Simulation summary

Task: estimate the r2SCAN meta-GGA result for the $\mathrm{Vac_{C}}^{×}$ defect (site 4 of 4) in Hf$_5$Ta$_2$C$_7$ [C2/m] (42-atom host supercell, chemical potentials taken from the elemental phases).
Answer: formation energy 1.49 eV

Q: What does r2SCAN meta-GGA give for the $\mathrm{Ga_{Ni}}^{×}$ defect (site 1 of 3) in Y$_2$Ni$_4$Ga$_3$Si [P$\bar{4}$m2] (cell size N$_{atoms}$ = 30)?
A: The mean outward shift of the defect site's first shell of neighbours is 0.109 Å and the largest shift of a host atom is 0.120 Å.

Q: What does rVV10 give for Mn$_2$CoS$_5$O [Cm]?
A: The formation energy is -0.69 eV/atom.

Q: What does HSE06 hybrid DFT give for K$_2$MgSnTe$_4$ [I$\bar{4}$2m]?
A: The lattice constant a is 8.750 Å, the lattice constant c is 7.317 Å, the density is 4.337 g/cm³, the mean distance to the nearest neighbour is 2.998 Å and the shortest distance between two atoms is 2.764 Å.

Q: What does MACE-MPA-0 (machine-learned potential) give for Sc8Sn3Bi [I4mm]?
A: The shear modulus (Hill average) is 34.34 GPa, the Young's modulus (Hill average) is 85.44 GPa, the highest zone-centre vibration of the computed cell is 206.1 cm⁻¹, the energy of mixing from Sc2Sn and Sc2Bi in the P4/nmm structure is -1.618 meV/atom, the Poisson's ratio (Hill average) is 0.244 and the longitudinal speed of sound in a polycrystal is 4.377 km/s.

Q: What does HSE06 hybrid DFT give for the (11-20) surface of β-SrCN2 [R-3m] (3.9 Å film)?
A: The ionization energy is 5.58 eV.

Q: What does DFT (PBEsol) give for La$_3$InSn$_3$ [C2/m]?
A: The lowest optical phonon at the zone centre (negative if imaginary) is 28.30 cm⁻¹.

Q: What does r2SCAN meta-GGA give for L12 Pt$_3$Sn (311) (thickness t = 6.0 Å)?
A: The density of states within about 0.2 eV of the Fermi level is 0.634 states/eV per atom.

Q: What does r2SCAN meta-GGA give for ordered NbW$_{0.2}$Mo$_{0.8}$ (101) [P4/mmm] (thickness t = 6.3 Å)?
A: The surface energy is 3.23 J/m2.

Q: What does DFT (PBEsol) give for the $\mathrm{As_{N}}$ defect in Zr$_4$BN$_2$ [P2$_1$/m] (substituted fraction x = 1/8) (remark: doubtful: it relaxed to a cell whose proportions differ from the given one's by over 8%)?
A: The density of states within about 0.4 eV of the Fermi level is 0.453 states/eV per atom.

Q: What does PET-OMAD-S (machine-learned potential) give for the (11-20) surface of Rh3Sn4 [R-3m] (10.2 Å film)?
A: The surface energy is 1.20 J/m2.

Task: estimate the HSEsol result for MgZr$_2$N$_3$ (001) [Pnma] (thickness t = 14.3 Å) (remark: doubtful: it includes the strain energy of another functional's geometry).
Answer: surface energy 2.66 J/m2

Task: estimate the optB86b-vdW result for a (100)-oriented slab of BaCuSF (slab thickness of about 8 Å).
Answer: ionization energy 3.71 eV

Task: estimate the r2SCAN meta-GGA result for Co$_3$Pt$_2$NiSi$_3$ (11$\bar{2}$0) [P3m1] (thickness t = 5.7 Å).
Answer: density of states within about 0.2 eV of the Fermi level 0.340 states/eV per atom, spin polarisation near the Fermi level -34.34 % and largest spin moment on one atom 1.432 μB

Task: estimate the DFT-LDA result for the $\mathrm{Si_{N}}$ defect (next to 4 In) in ordered In$_{0.8}$Ga$_{0.2}$N [I$\bar{4}$] (substituted fraction x = 1/15) (remark: doubtful: it includes the strain energy of another functional's geometry).
Answer: substitution energy 3.81 eV

Q: What does r2SCAN meta-GGA give for the $\mathrm{Cd_{Mg}}$ defect in Ca$_4$MgAg$_5$ [P4/mmm] (substituted fraction x = 1/4)?
A: The lattice constant a is 3.624 Å, the lattice constant c is 18.02 Å, the mean distance from the doped site to its 8 nearest neighbours is 2.968 Å and the change in volume per atom is 0.084 %.

Task: estimate the HSE12s result for the $\mathrm{Vac_{Si}}^{×}$ defect in Sr$_2$MnSi$_2$O$_7$ melilite (cell size N$_{atoms}$ = 48) (remark: doubtful).
Answer: theoretical widest gap near the Fermi level 1.404 eV

Q: What does HSE12+SOC give for BaCuSi (100) [P4/nmm] (thickness t = 6.2 Å)?
A: The density of states within about 0.2 eV of the Fermi level is 0.360 states/eV per atom.

Task: estimate the HSE06 hybrid DFT result for the $\mathrm{Ba_{Sr}}$ defect in tetragonal SrTiO$_3$ [I4/mcm] (substituted fraction x = 1/8).
Answer: theoretical widest gap near the Fermi level 3.289 eV and theoretical gap between filled and empty levels 3.289 eV
In experiments on undoped SrTiO3 (perovskite, I4/mcm), the band gap is 3.22 eV (single crystal, 8 K, photoluminescence).

Q: What does WC give for ordered Ba$_2$As$_{0.5}$P$_{0.5}$ (101) [P4/mmm] (thickness t = 4.4 Å) (remark: doubtful: the pseudopotential, basis or grid may have caused an error)?
A: The work function is 1.47 eV.

Task: estimate the DFT (PBEsol) result for Ga$_5$NAs$_4$ [Imm2].
Answer: density of states within about 0.4 eV of the Fermi level 0.038 states/eV per atom

Q: What does DFT (PBEsol) give for the $\mathrm{Mn_{Al}}$ defect (site 1 of 2) in D022 VAl$_3$ [I4/mmm] (3.7% Mn-doped)?
A: The density of states within about 0.4 eV of the Fermi level is 0.395 states/eV per atom, the spin polarisation near the Fermi level is 4.53 %, the net spin moment of the cell is 4.059 μB and the largest spin moment on one atom is 3.019 μB.

Task: estimate the DFT (PBEsol) result for a (11$\bar{2}$0)-oriented slab of Mg$_2$InN (~8 Å thick, indexed on the ordered crystal's axes, outermost In replaced by Tl).
Answer: mean distance to the nearest neighbour 2.314 Å, height between the outermost atoms 6.265 Å and distance from a replaced site to the nearest atom of the rest of the film 3.108 Å

Task: estimate the PBEsol+DMFT result for the $\mathrm{Fe_{Al}}$ defect (next to 8 Al and 4 W) in W$_4$PtCuAl$_{10}$ [I4/mmm] (10% Fe-doped).
Answer: largest lasting moment of a d shell in the paramagnet 2.460 μB and largest instantaneous moment of a d shell 2.692 μB